Computed values

crystal  symmetry  experimental value  theory  refractive index in HSE06  birefringence in HSE06
Mg(BF4)F  C2/c  -  HSE06, on the structure from r²SCAN+rVV10, of the electrons alone, at long wavelengths  1.344  0.007
inverse perovskite lithium barium fluoride  -  refractive index = 1.544 (at 632.8 nm)  HSE06, on the structure from r²SCAN, of the electrons alone  1.561  0.000
alpha-quartz-type aluminum phosphate  -  refractive index = 1.524 (berlinite, at 589 nm)  HSE06, on the structure from r²SCAN+rVV10, of the electrons alone, at long wavelengths  1.524  0.010
orthorhombic Ba2SiO4  Pnma  refractive index = 1.83 (at 589 nm, greatest principal value, immersion)  HSE06, on the structure from r²SCAN, of the electrons alone, at long wavelengths  1.793  0.029
LiScTe2  P-3m1  -  HSE06, on the structure from r²SCAN+rVV10, of the electrons alone, at long wavelengths  2.964  0.338
Ca2Ti3O8  C2/m  -  HSE06, on the structure from r²SCAN, of the electrons alone, at long wavelengths  2.017  0.275
TlLu(SO4)2  R-3  -  HSE06, on the structure from r²SCAN+rVV10, of the electrons alone, at long wavelengths  1.677  0.022
ordered Ga0.5Al1.5O3  Pna2_1  -  HSE06, on the structure from r²SCAN, of the electrons alone, at long wavelengths  1.779  0.010
cesium aluminate  Fd-3m  -  HSE06, on the structure from r²SCAN, of the electrons alone  1.733  0.000
magnesium hydride  P-3m1  MgH2 (alpha, rutile type, P42/mnm): refractive index = 1.96 (at 589.3 nm, along c, optical measurement)  HSE06, on the structure from r²SCAN, of the electrons alone, at long wavelengths  1.755  0.216
phosphorus oxynitride  Ima2  -  HSE06, on the structure from PBEsol, of the electrons alone, at long wavelengths  1.697  0.217
cesium hexafluorotantalate  R-3  -  HSE06, on the structure from r²SCAN, of the electrons alone, at long wavelengths  1.445  0.017